formula & symmetry & system & theory & remark & result & lab value \\
\hline
monoclinic HgTl$_2$SnI$_4$ & #12 & - & OFR2 & - & calculated energy band gap 1.43 eV & - \\
rhombohedral BaPdCuAl & #160 & - & HSE06 hybrid DFT & - & lowest optical phonon frequency at Γ (imaginary shown as negative) 42.27 1/cm & - \\
orthorhombic silica (SiO$_2$) & #72 & - & r2SCAN meta-GGA & - & V/N 12.9 Å3/atom & SiO2 (P3221): volume 12.56 Å³/atom (diffraction) \\
Cd4S3Te & Cmmm & - & r2SCAN meta-GGA & - & V/N 22.2 Å3/atom & - \\
Lu3TaO7 & C2221 & - & HSE06 hybrid DFT & - & heat of formation -3.50 eV atom⁻¹ & - \\
tetragonal Li$_2$TlPO$_4$ & #121 & ε = -1.5% along [100], all other strain components zero & DSH & - & calculated energy band gap 5.68 eV & - \\
monoclinic Sr$_2$ZnN$_2$ & #12 & - & r2SCAN meta-GGA & - & V/N 19.1 Å3/atom & Sr2ZnN2 (I4/mmm): volume 19.24 Å³/atom (diffraction) \\
cubic La$_6$Sn$_2$ON & #225 & - & HSE12s & - & DOS near E$_F$ (about ±0.4 eV) 0.665 states/eV per atom; arithmetic mean of the Voigt and Reuss shear moduli 43.26 GPa; VRH Young's modulus 109.1 GPa; highest Gamma-point phonon wavenumber of the calculated cell 361.1 1/cm; enthalpy of mixing ΔH$_{mix}$ from the Pm$\bar{3}$m end members La$_3$SnO and La$_3$SnN -16.88 meV per atom; Poisson's ratio from the Hill-averaged bulk and shear moduli 0.261 & - \\
Ga2Al2P3Sb & C2 & - & r2SCAN meta-GGA & - & avg. NN distance at the P site (4 neighbors) 2.390 Å & - \\
CdThBr6 & C2/m & - & PET-MAD-S 1.6+D3(BJ) (machine-learned potential) & - & lowest optical phonon frequency at Γ (imaginary shown as negative) 39.78 1/cm & - \\
Na2ThAs2 & P-3m1 & - & DFT (PBEsol) & without LO-TO splitting & highest-frequency Γ mode without LO–TO splitting 199 1/cm & - \\
MgCd2AsClI2 & Pm & on the lattice of MgZn2AsClI2 & HSE06 hybrid DFT & - & lowest optical phonon frequency at Γ (imaginary shown as negative) 21.42 1/cm & - \\
tetragonal YTi$_2$TaO$_8$ & #119 & - & r2SCAN meta-GGA & - & V/N 12.4 Å3/atom & - \\
trigonal GaAlNP & #156 & - & PET-OMat-S (machine-learned potential) & - & arithmetic mean of the Voigt and Reuss shear moduli 52.03 GPa; VRH Young's modulus 132.7 GPa; elastic stiffness constant C$_{11}$ 163.2 GPa; elastic stiffness constant C$_{12}$ 54.46 GPa; elastic stiffness constant C$_{13}$ 56.04 GPa; elastic stiffness constant C$_{33}$ 238.7 GPa & - \\
monoclinic ordered Ta$_{0.5}$Nb$_{0.5}$As$_2$ & #8 & uniaxial [001] strain of +1.5% & r2SCAN meta-GGA & - & lowest optical phonon frequency at Γ (imaginary shown as negative) 129.4 1/cm & - \\
Ag2CdSiS3Te & Cm & - & r2SCAN meta-GGA & - & calculated energy band gap 0.96 eV & - \\
tetragonal GaAl$_2$As$_3$ & #119 & uniaxial [001] strain of +1% & HSE06 hybrid DFT & - & calculated energy band gap 2.07 eV & - \\
orthorhombic Mn$_2$CoRu$_3$Sn$_2$ & #69 & - & MACE-MPA-0 (machine-learned potential) & - & heat of formation -0.05 eV atom⁻¹ & - \\
monoclinic Sc$_2$SiGeO$_7$ & #8 & (001) plane strained biaxially by -2.25%, remaining dimensions unchanged & r2SCAN meta-GGA & - & calculated smallest direct gap 5.488 eV & - \\
cubic VRuFe$_4$ & #216 & in the TaRuFe$_4$ lattice & r2SCAN meta-GGA & doubtful & DOS near E$_F$ (about ±0.2 eV) 1.139 states/eV per atom; spin polarization near the Fermi level -71.34 %; largest atomic spin magnetic moment 2.805 Bohr magnetons & - \\
Na2AuCoO4 & Cm & +1.5% biaxial strain in the (100) plane & HSE06 hybrid DFT & - & V/N 14.8 Å3/atom & - \\
monoclinic Cd$_2$HgZnTe$_4$ & #8 & - & r2SCAN meta-GGA & - & V/N 33.5 Å3/atom & - \\
tetragonal LaIrGaN & #129 & in the LaPtGaN lattice & HSE03 & - & calculated energy band gap 0.00 eV & - \\
monoclinic monocalcium aluminate (CaAl$_2$O$_4$) & #11 & +0.8% equibiaxial strain in (001) & DFT (PBEsol) & - & lowest optical phonon frequency at Γ (imaginary shown as negative) 145.8 1/cm & - \\